First-principles data

In the lab, unstrained CaGa4O7 (C2/c) shows a volume of 13.36 Å³/atom (diffraction). With DFT (PBE), we obtain for monoclinic CaGa4O7 (C2/c, No. 15) (-3% uniaxial strain parallel to [001]) a mean atomic volume of 13.9 Å³/atom. Calculations on MgHfSi (P63/mmc) with WC yield a mean atomic volume of 17.6 Å³/atom.